Simulation summary

[MACE-MPA-0 (machine-learned potential)] BaCaNi2Si2 (P4mm) (remark: without LO-TO splitting): highest zone-center phonon frequency = 278 cm⁻¹
[vdW-DF] Sr2BiSbO6 (R-3) (remark: without LO-TO splitting): highest zone-center phonon frequency = 580 cm⁻¹
[r2SCAN] CdSiPAs (I212121) (remark: without LO-TO splitting): highest zone-center phonon frequency = 462 cm⁻¹
[PBEsol] CaAuZn2Sn (I4mm), on the lattice of CaAuZn2Ge (remark: without LO-TO splitting): highest zone-center phonon frequency = 222 cm⁻¹
[PBEsol] LaCu2B2C (I4/mmm) (remark: without LO-TO splitting): highest zone-center phonon frequency = 1332 cm⁻¹
[LDA] SiCl4 (I-42m), at the lattice parameters of SiBr4 (remark: without LO-TO splitting): highest zone-center phonon frequency = 589 cm⁻¹
[PET-MAD-S 1.6 (machine-learned potential)] Co2SbAsTe2 (P21) (remark: without LO-TO splitting): highest zone-center phonon frequency = 274 cm⁻¹
[PBEsol] Hf3ZrTi2N6 (P-6m2) (remark: without LO-TO splitting): highest zone-center phonon frequency = 674 cm⁻¹
[SevenNet-0 (machine-learned potential)] V2GaC (P63/mmc), +3% biaxial strain parallel to (0001), zero out-of-plane strain (remark: without LO-TO splitting): highest zone-center phonon frequency = 504 cm⁻¹
[PET-OMat-S (machine-learned potential)] BaMoO4 (Cmcm) (remark: without LO-TO splitting): highest zone-center phonon frequency = 832 cm⁻¹ [lab value: BaMoO4 (I41/a): highest zone-centre phonon = 892 cm⁻¹ (spontaneous Raman)]
[r2SCAN] Li7TaO6 (R3), -2.4% isotropic strain within the (0001) plane (remark: without LO-TO splitting): highest zone-center phonon frequency = 780 cm⁻¹
[PBEsol] V2WSi6 (C222) (remark: without LO-TO splitting): highest zone-center phonon frequency = 448 cm⁻¹
[r2SCAN] YbHgSn (P63mc), +1% isotropic strain within the (0001) plane (remark: without LO-TO splitting): highest zone-center phonon frequency = 132 cm⁻¹
[SevenNet-0+D3(BJ) (machine-learned potential)] Ba4BiSbO8 (Cmmm) (remark: without LO-TO splitting): highest zone-center phonon frequency = 673 cm⁻¹
[PBEsol] Mg3ZnO4 (Cmmm), under an applied pressure of 8 GPa (remark: without LO-TO splitting): highest zone-center phonon frequency = 589 cm⁻¹
[optPBE-vdW] Zn3Se2Te (P3m1) (remark: without LO-TO splitting): highest zone-center phonon frequency = 213 cm⁻¹